[GGA-PBE] O6SnSr2Ti [Fm-3m], on the lattice of Ba2TiSnO6: electron band mass = 0.47 m_0
[GGA-PBEsol] cadmium indium selenide (CdIn2Se4) [I-42m], +2.4% biaxial strain in the (001) plane: length of lattice vector a = 5.910 Å, c = 11.44 Å, theoretical density = 5.466 g/cm³, average nearest-neighbor distance = 2.626 Å, shortest In nearest-neighbour distance = 2.622 Å, maximum first-shell In–neighbour separation r_max = 2.622 Å; vs measured: unstrained CdIn2Se4 (P-42m): density 5.54 g/cm³ (direct experimental density, not x-ray)
[HSE] zirconium(IV) silicate (ZrSiO4) [I-4m2]: theoretical minimum direct band gap = 5.039 eV
[GGA-PBE] B3 aluminum monophosphide, +3.38% shear strain between [110] and [001]: lowest ω_opt(Γ) (< 0 if imaginary) = 428.3 cm⁻¹
[Vashishta (force field)] alpha-quartz silicon(IV) oxide, -1% biaxial strain in the (0001) plane: cell volume per atom = 12 Å^3/atom; vs measured: unstrained SiO2 (P3121): volume 12.56 Å³/atom (diffraction)
[LDA] cubic strontium titanium trioxide, at 6 GPa: electron band mass = 0.52 m_0; vs measured: SrTiO3 (Pm-3m): electron mass 1.5 mₑ (a cyclotron mass, at a low temperature, by quantum oscillations, on electron-doped single crystals)
[PET-OMat-S+D3(BJ) (machine-learned potential)] SiGeO4 [Cmmm]: shear modulus (VRH average) = 148.4 GPa, E_Hill = 371.5 GPa, VRH Poisson's ratio = 0.252, polycrystalline longitudinal sound velocity = 9.246 km s⁻¹, polycrystalline shear wave velocity = 5.326 km s⁻¹, θ_D from the mean sound velocity = 855.6 K
[PET-MAD-S 1.6 (machine-learned potential)] Cd2PbSSe2 [P-3m1], +1.2% biaxial strain in the (0001) plane: elastic strain energy = 2.042 meV per atom, mean in-plane stress σ_∥ (positive = tensile) = 1.138 GPa
[GGA-PBEsol] manganese disulphide (MnS2) [Fd-3m], spins alternating (001) planes: theoretical density = 3.957 g/cm³, average nearest-neighbor distance = 2.299 Å; vs measured: MnS2 (hauerite, Pa-3): density 3.46 g/cm³ (from specific gravity)
[MACE-MPA-0 (machine-learned potential)] perovskite GaO3Y: formation energy per atom = -2.9 eV per atom
[r²SCAN] Al2O6SrTi [P4/mmm]: formation energy per atom = -2.9 eV per atom
[r²SCAN] Br2Cl3Cs2IPb2 [Pmm2], +2% biaxial strain in the (001) plane: cell volume per atom = 42 Å^3/atom
[WC] HfO8Ti3 [Cm], -3.6% biaxial strain in the (001) plane (remark: doubtful): electron band mass = 2.22 m_0
[PET-OMat-S (machine-learned potential)] NbTe4W, sheet, +3% biaxial strain in its plane (remark: without LO-TO splitting): highest phonon wavenumber at q = 0 (without LO–TO splitting) = 245 cm⁻¹
[LDA] Ge2NiPd [Pmn21], -4.5% biaxial strain in the (001) plane: theoretical electronic band gap = 0.0 eV
[MACE-MPA-0 (machine-learned potential)] HfTaNb2C4 [Cmmm], at 1.5 GPa: cell volume per atom = 12 Å^3/atom
[GW (G₀W₀@PBE)] SnGeSeTe [Pm], +1.6% uniaxial strain along [010]: theoretical electronic band gap = 0.5 eV
[MACE-MPA-0 (machine-learned potential)] zirconium(IV) carbide (ZrC) [P63mc], started as P63mc (form 2): energy relative to the P63mc (form 1) phase = 6.92 meV per atom
[LDA] tetragonal dicopper sulfide, +1% uniaxial strain along [110], other dimensions held: theoretical minimum direct band gap = 0.919 eV; vs measured: Cu2S (monoclinic low chalcocite, P21/c): smallest direct gap 1.47 eV (nanostructure, film, UV-visible reflectance)
[r²SCAN] rutile GeO2 [P42/mnm], +1% biaxial strain in the (001) plane: elastic strain energy = 2.250 meV per atom, mean in-plane stress σ_∥ (positive = tensile) = 3.903 GPa
[RPBE] B3NP2, sheet: theoretical electronic band gap = 1.0 eV
[PET-OMAD-S (machine-learned potential)] tetragonal lead(II) titanate [P4mm]: cell volume per atom = 13 Å^3/atom; vs measured: volume 12.68 Å³/atom (298 K, diffraction)
[MACE-MPA-0 (machine-learned potential)] Fe2RbS3 [Cmcm], -0.8% uniaxial strain along [100]: cell volume per atom = 22 Å^3/atom; vs measured: unstrained Fe2RbS3 (Cmcm): volume 23.52 Å³/atom (diffraction)
[PBE+D3] Al3As4In4P3 [R3m]: electron band mass = 0.06 m_0
[LDA (VWN)] B2 cobalt monoaluminide, at 9 GPa: N(E) within ~0.2 eV of E_F = 0.376 states/eV per atom, average Fermi velocity = 3.137 10⁵ m/s
[PET-OMat-S (machine-learned potential)] AgAu3In [P3m1]: cell volume per atom = 21 Å^3/atom
[GGA-PBE] AlAs2BiGa2 [I-4m2]: theoretical density = 5.457 g/cm³, average nearest-neighbor distance = 2.557 Å, length of lattice vector a = 4.228 Å, c = 17.88 Å, Bi-site bond length averaged over the 4 nearest neighbours = 2.713 Å
[GGA-PBE] In2N6Sc3Y [Cm], -1.5% uniaxial strain along [100]: maximum first-shell In–neighbour separation r_max = 2.406 Å, average strain perpendicular to the loading direction = 0.436 %
[GGA-PBEsol] zinc monoxide (ZnO), sheet, +1.5% biaxial strain in its plane: ionization energy = 4.4 eV
[GGA-PBE] C7Si6Sn [R3m], +1.5% uniaxial strain along [11-20]: theoretical minimum direct band gap = 2.336 eV
[r²SCAN] GeSi3Ti2 [P2/c], +1% biaxial strain in the (001) plane: maximum first-shell Ti–neighbour separation r_max = 3.254 Å, out-of-plane strain ε_⊥ for the (001) orientation = -0.335 %
[GGA-PBEsol] Ba2O6RuSn [P4/mmm]: N(E) within ~0.2 eV of E_F = 0.358 states/eV per atom, spin polarization P close to the Fermi level = -33.39 %, maximum atom-resolved spin moment = 1.314 μB